First-principles data

With r2SCAN, we obtain for Tm6InSn (Fm-3m) (remark: 4f moments left out) a largest atomic moment of 0.36 μB, a magnetisation of 0.18 T, a size of the spin polarisation at Fermi level of 31 % and a lead of parallel spins over the best other order of 12 meV per magnetic atom.

Calculations on lithium cobalt phosphate (Cmcm, orthorhombic) with PBE yield a largest atomic moment of 2.48 μB, a magnetisation of 0.00 T and a lead of parallel spins over the best other order of -13 meV per magnetic atom. As measured, LiCoPO4 (Pnma) has an ordered moment of 3.54 μB (for Co, at a low temperature, by neutron diffraction, on a single crystal). As measured, LiCoPO4 (olivine, orthorhombic, Pnma) has a saturation moment per atom of 0.5143 μB (along b, pulsed-field magnetization).